DFT (r2SCAN) run on low-density non-crystalline InGaZnO4 (mass density 5.24 g/cm³), O atom (bonded to 1 Ga and 2 Zn; 3.05 Å from the defect) at interstitial H (charge -1; as a hydroxyl; nearest metals Zn at 2.5 Å, In at 2.7 Å, Zn at 2.7 Å, Ga at 3.0 Å and Zn at 3.2 Å) (remark: such values missed their lab check; a learned potential made the glass; metals trap two of the electrons, and in HSE06 such forms are almost never as stable as charge +1; includes a lasting rearrangement of the glass; the sign means little, as η is near 1) finished: quadrupole coupling C_Q of ¹⁷O = 4.79 MHz, field-gradient asymmetry η = 0.91
DFT (r2SCAN) run on CaBe2Ge2-type Ir2YSi2 finished: lattice constant a = 4.111 Å, lattice constant c = 9.805 Å [observed: a = 4.072, c = 9.72 Å (293 K, diffraction)]
HSE06 on r2SCAN geometries run on amorphous In-Ga-Zn oxide (In:Ga:Zn = 2:2:1), O atom (bonded to 3 In and 1 Ga at 1.89 to 2.32 Å), defect-free, quenched sample 7 (remark: such values missed their lab check; a learned potential made the glass) finished: quadrupole coupling C_Q of ¹⁷O = -3.00 MHz
RPBE//r2SCAN+rVV10 run on clean Ge(001)-2x1, Sb top layer, reaction 2 Sb (top layer) → Sb2(g) + a dimer vacancy (desorption of a group V dimer) at the two atoms of one dimer (bare Sb and bare Sb), A = 2.56 nm² per surface cell (remark: not checked against measurements; for the first to leave a perfect terrace; no saddle was found) finished: activation barrier = 3.15 eV
rev-vdW-DF2 run on reaction Ir(hfac)* + O* → Ir* + CF3C(O)2CHC(CF3)O* on Ir(111), hfac: hexafluoroacetylacetonate (remark: this method puts whole depositions too far uphill) finished: reaction energy (each species adsorbed separately) = 0.65 eV
RPBE ΔSCF on r2SCAN+rVV10 geometries run on Mo(110), with half a layer of O in threefold hollows (2×1), C atom (bonded to O and W, and to 3 Mo of the surface) of intact adsorbed W(CO)6, coverage 0.89 per nm² (remark: its lab check passed, but had no case like this; at best metastable, as a reacted form is lower) finished: core-level C 1s binding energy (from the Fermi level, calibrated to one measured line) = 284.47 eV
transition-state theory on rev-vdW-DF2//r2SCAN+rVV10 run on clean W(110), reaction [C4H10O3P]H* + MoCl5 → [C4H10O3P]MoCl4* + HCl at a full inhibitor layer of butylphosphonic acid (bound by BuPO3H2 → PC4H10O3* + ½ H2; 5.4 per nm²), surface cell area 1.48 nm², p = 10 Pa (remark: not checked against measurements; each molecule is taken to wait as the bound ion; from a constrained structure, not a true saddle; the adsorbed precursor is ionized, so this holds only at about one per cell; with estimated vibrations) finished: Arrhenius activation energy of the reaction from the adsorbed state (400 °C) = 2.75 eV, log10 of the rate constant of the reaction from the adsorbed state in s⁻¹ (400 °C) = -9.2
rev-vdW-DF2 run on β-Si3N4(0001) with 6.0 NH2/nm² and 6.0 NH/nm², band of the bend of NH bonded to two Si (the lower in wavenumber of 2 such; one mode per cell) at the reacting site before the step N-H* + SiMe2(NMe2)2 → N-SiMe(NMe2)2* + CH4, in-plane cell area of 1.5 nm² (remark: such values missed their lab check in r2SCAN+rVV10; less sure, as it couples to atoms that were held) finished: harmonic wavenumber = 781 cm-1
harmonic transition-state theory on r2SCAN+rVV10//rev-vdW-DF2 run on surface reaction WOCl4(ads) + SiI3(ads) → WOCl3(ads) + SiClI3(ads) on Si-terminated tetragonal WSi2(112) (remark: the same calculation in rev-vdW-DF2 missed its lab check on barriers; the surface itself rearranges; an adsorbate has partly split; close to its periodic image, so may depend on the cell's size; the barrier may be far too high, as the path may not begin at the reactant's lowest pose; only an estimate, as no saddle converged; further bonds break past the saddle) finished: log10 of the backward rate constant in s⁻¹ (300 °C, per site at unit coverages) = 5.5
transition-state theory on rev-vdW-DF2//r2SCAN+rVV10 run on OH-terminated amorphous HfO2 (6.7 OH nm⁻²), reaction [C6H13S]* + HfCp(NMe2)3 → NMe2* + [C6H13S]Hf(C5H5)(NMe2)2 (HfCp(NMe2)3 = (cyclopentadienyl)tris(dimethylamido)hafnium) at a full inhibitor layer of hexanethiol (bound by HexSH + OH* → C6H13S* + H2O; 4.2 per nm²), surface cell area 1.19 nm², p = 10 Pa (remark: not checked against measurements; a higher saddle may lie on the way; from a constrained structure, not a true saddle; one patch of a glass that a learned potential made; with estimated vibrations) finished: Arrhenius activation energy of the reaction from the adsorbed state (250 °C) = 3.06 eV, log10 of the rate constant of the reaction from the adsorbed state in s⁻¹ (250 °C) = -21.4, log10 of the reaction probability per collision (250 °C) = -35.4
DLPNO-CCSD(T)/CBS//B3LYP-D4 plus ωB97M-V/SMD solvation run on aqueous reaction HOOCCOOH + Ta(O)(OH)2(OTa(O)(OH)2) → Ta(O)(OH)2(OC(O)(C(O)(OH))) + Ta(O)(OH)3, in pure water, 1 M undissociated molecules, continuum solvation only (remark: checked against only a few measurements) finished: Gibbs energy of reaction at 25 °C = 22.3 kJ/mol
hybrid DFT (HSE06) run on rutile (titanium(IV) oxide), molybdenum interstitial (remark: this charge state isn't settled) finished: distance from the Mo atom to its nearest neighbour, O (charge +6) = 1.75 Å, distance from the Mo atom to its nearest neighbour, O (charge +3) = 1.98 Å, distance from the Mo atom to its nearest neighbour, O (charge +2) = 2.00 Å, distance from the Mo atom to its nearest neighbour, O (charge +1) = 2.04 Å, distance from the Mo atom to its nearest neighbour, O (charge 0) = 2.01 Å
r2SCAN + defect scattering theory run on zirconium disilicide (ZrSi2) [#63], off-center H on Si's site, Si 4c site with nearest-neighbor Si at 2.60 Å (remark: not checked against measurements) finished: residual resistivity in the dilute limit (averaged over directions) = 25.8 μΩ cm per at.%, residual resistivity in the dilute limit (along a) = 10.9 μΩ cm per at.%, residual resistivity in the dilute limit (along b) = 57.9 μΩ cm per at.%, residual resistivity in the dilute limit (along c) = 8.59 μΩ cm per at.%
RPBE run on Cl at the coincidence-site interface formed by Ru(0001) and 3C-SiC(111) with Si termination, one solute per 0.76 nm² of interface, lattice-matched at 4:3 surface cells with a 30° twist, mismatch strain of 1.4% and 1.4% taken up by SiC (remark: the same calculation in r2SCAN missed its lab check; an idealized interface, with no sites tried inside the SiC; includes a transfer of charge that parted faces wouldn't have) finished: Rice-Wang change in the work of separation per solute atom (negative if embrittling) (solute on the SiC fracture surface) = -5.14 eV
rev-vdW-DF2 run on Sb substituting for one Rh atom at a depth of 0.2 Å in Al/Rh-terminated RhAl(110), antimony relaxes away from the ideal site finished: height of Sb above the clean surface's top atoms = 1.38 Å, displacement of Sb from the lattice site = 1.57 Å, distance from Sb to the nearest Al = 2.97 Å, distance from Sb to the nearest Rh = 3.21 Å, Bader charge of Sb = -0.51 e, largest displacement of a host atom = 0.16 Å
hybrid DFT (HSE06) run on aluminum substituting for gallium near the interface of amorphous Al2O3 on amorphous InGaZnO4, distance from interface 1 into the amorphous InGaZnO4: 2.2 Å (remark: one site in one model; includes a wider rearrangement of the stack; this method missed its lab check) finished: transition level above valence band of amorphous InGaZnO4 (+2/0) = 1.39 eV
PBE0-D3(BJ) on r2SCAN+rVV10 geometries run on Si4O5N2 glass, one CO molecule, at one supercell's bottleneck, ringed by 8 Si, 3 N and 5 O atoms and centred 1.92 Å from the nearest atom of the empty host, with a closest C–O contact of 2.34 Å (remark: not checked against measurements; a learned potential made the glass; for the intact gas, which may also react with the glass) finished: barrier to permeation (highest point of the easiest path through the glass, relative to the free gas) = 0.98 eV, barrier to diffusion (highest point of the easiest path through the glass, relative to the lowest site) = 1.12 eV
hybrid DFT (HSE06) run on hafnium zirconate (HfZrO4) [#7], iron substitutional on hafnium, polar orthorhombic phase, Hf and Zr in alternate (001) planes, charge 0, spin 3, about C1 symmetry, nucleus: O with 1 Fe at 2.07 Å, 1 Hf at 2.11 Å and 2 Zr at 2.13 to 2.25 Å, 2.07 Å from the atom with the most spin (remark: a lower, rearranged state exists) finished: net p spin on the atom (in its PAW sphere) = 0.086 electrons
transition-state theory on HSE06-D3(BJ)//r2SCAN+rVV10 run on amorphous Al2O3 with 7.2 OH per nm², reaction [CH3S]* + MoO2Cl2 → Cl* + [CH3S]MoO2Cl at a full inhibitor layer of methanethiol (bound by MeSH + OH* → CH3S* + H2O; 4.5 per nm²), less one molecule per cell,, 1.11 nm² cell, gas at 10 Pa (remark: not checked against measurements; one patch of a glass that a learned potential made; the slab has a lower form; with estimated vibrations) finished: log10 of the net rate per site in s⁻¹, ignoring competing reactions (250 °C) = 1.8, log10 of the net rate per site in s⁻¹, ignoring competing reactions (400 °C) = 1.8, log10 of the net rate per site in s⁻¹, ignoring competing reactions (550 °C) = 1.2
DFT (r2SCAN) run on carbon (C) [#227], under uniaxial tension along [110], all other stress components relaxed (remark: past the first instability in r2SCAN) finished: lowest phonon frequency (over a small supercell's wavevectors without the translations, negative if imaginary, at 20% tensile strain) = 11.68 THz
r2SCAN+rVV10 run on SiH3(NiPr2) adsorbed on bare InP(110), coverage 0.68 per nm², intact (remark: this method missed its lab check) finished: adsorption energy (negative if bound) = -0.86 eV
HSE06 on r2SCAN+rVV10 geometries run on monoclinic P21/c HfO2 doped with 12.5% Ce on the cation sites, no applied stress, one SQS realization with cell contents Hf28Ce4O64 (remark: not checked against measurements) finished: highest filled level relative to the polar Pca21 phase's (aligned at the anions) = 0.01 eV, lowest empty level relative to the polar Pca21 phase's (aligned at the anions) = 0.07 eV
PBEsol ΔSCF on r2SCAN+rVV10 geometries run on clean C54 TiSi2(001) surface, surface Ti atom (bonded to H and 8 Si, and to C and Ru of the adsorbate; level with the adsorbate-free surface's top heavy atom; one of 2 alike) beside intact adsorbed RuCp2, areal coverage of 0.64 per square nanometer (remark: its lab check passed, but had no case like this; the thin slab distorts; the surface is metastable, as it has a lower form; partly dissociated, with a bond stretched by over 18%; its calibration, in a metal, may not carry over) finished: core-level Ti 2p3/2 binding energy (from the Fermi level, calibrated to one measured line) = 453.86 eV
DFT (r2SCAN) run on excess Cu atom in non-crystalline Ta3N5, charge state q = +2, electron chemical potential at midgap, average over the cells' most stable sites (remark: not checked against measurements; a learned potential made the glass) finished: solution energy (against bulk Cu) = -0.11 eV, solution energy (against a free Cu atom) = -4.00 eV